Compound & Symmetry & System & Functional & Remark & Result & measured \\
\hline
MgCdZnTeO6 & R3 & - & PBEsol & - & bulk modulus B$_{0}$ 139 GPa & - \\
WRuO$_{4}$ & #109 & - & HSE06 & - & calculated minimum vertical band gap 1.489 eV & - \\
Rh$_{4}$Ta$_{3}$Hf & #8 & (001)-plane biaxial strain: +0.8% & HSE06 & - & density of states within about 0.2 eV of the Fermi energy 0.518 states/eV per atom & - \\
In$_{7}$NAs$_{6}$ & #160 & constrained to the In$_{7}$NP$_{6}$ lattice & HSE06 & - & density of states within about 0.4 eV of the Fermi energy 0.043 states/eV per atom & - \\
NiMn$_{3}$Fe$_{2}$ & #12 & - & PBEsol & not the ground state; doubtful; without LO-TO splitting & highest optical phonon frequency at Γ 291 cm^-1 & - \\
ThCdF$_{6}$ & #225 & - & PET-MAD-S 1.6 (machine-learned potential) & without LO-TO splitting & highest optical phonon frequency at Γ 611 cm^-1 & - \\
AlBiSe & P21/m & -2.4% uniaxial strain along [010] & r2SCAN+D3(BJ) & - & mean atomic volume 29.6 Å³/atom & - \\
2H-CuAlO2 & P63/mmc & +2% biaxial strain in the (11-20) plane & HSE06 & - & calculated minimum vertical band gap 3.929 eV & - \\
Na$_{2}$KBN$_{2}$ & #139 & - & DD-r2SCANH & - & calculated band gap E$_{g}$ 4.53 eV & - \\
Ga$_{2}$AgZr & #123 & (001)-plane biaxial strain: +3% & HSE06 & - & calculated band gap E$_{g}$ 0.00 eV & - \\
ZnSnTe$_{2}$ & #160 & - & HSE06 & - & calculated band gap E$_{g}$ 0.44 eV & - \\
CdLaMg$_{2}$P$_{3}$ & #194 & - & PET-MAD-S 1.6 (machine-learned potential) & without LO-TO splitting & highest optical phonon frequency at Γ 379 cm^-1 & - \\
GaLaLi$_{2}$O$_{4}$ & #121 & - & HSEsol & - & Θ$_{D}$ (elastic) 480.8 K & - \\
RbF$_{2}$ & #139 & +3% [100] uniaxial strain, lateral dimensions fixed & LDA (VWN) & - & density of states within about 0.2 eV of the Fermi energy 1.376 states/eV per atom; average v$_{F}$ 1.260 10⁵ m/s & - \\
rock-salt PbSe & - & (110)-plane biaxial strain: -2.4% & r2SCAN & - & lowest zone-center optical phonon frequency (negative if imaginary) 18.94 cm^-1 & - \\
IrGa2 & Immm & on the lattice of IrAl2 & PBEsol & - & density of states within about 0.2 eV of the Fermi energy 0.215 states/eV per atom; average v$_{F}$ 7.275 10⁵ m/s; direction-averaged ω$_{p}$ 4.956 eV; orientationally averaged ρλ figure of merit 16.58 10⁻¹⁶ Ω m² & - \\
FeGa2 & Fm-3m & - & RPA@PBEsol & not the ground state; doubtful: it includes the strain energy of another functional's geometry & E$_{f}$ 0.10 eV atom⁻¹ & - \\
Al$_{2}$In$_{3}$As$_{5}$ & #160 & at a pressure of 4 GPa & PBEsol & without LO-TO splitting & highest optical phonon frequency at Γ 381 cm^-1 & - \\
Zn$_{2}$La$_{2}$AsSbO$_{2}$ & #99 & - & LDA & - & mean atomic volume 19.1 Å³/atom & - \\
CdLi$_{2}$GeSe$_{2}$Te$_{2}$ & #42 & - & HSE06 & - & cell length a 8.398 Å; lattice parameter b 8.720 Å; volumetric mass density 4.587 g/cm3; mean nearest-neighbor separation 2.514 Å; minimum distance from Cd to its nearest neighbors 2.731 Å; d$_{max}$ from Cd to its first coordination shell 2.825 Å & - \\
IrBaGe & #129 & (001)-plane biaxial strain: -1.5% & HSE06 & - & lowest zone-center optical phonon frequency (negative if imaginary) 64.87 cm^-1 & - \\
SnBaO$_{3}$ & #167 & - & r2SCAN & doubtful & mean atomic volume 14.1 Å³/atom & SnBaO3 (Pm-3m): volume 13.87 Å³/atom (diffraction) \\
Sc3CuO6 & P-1 & +3% biaxial strain in the (010) plane, other dimensions held & r2SCAN & - & calculated minimum vertical band gap 1.039 eV & - \\
Al4P2AsSb & R3m & at 4 GPa & r2SCAN & without LO-TO splitting & highest optical phonon frequency at Γ 461 cm^-1 & - \\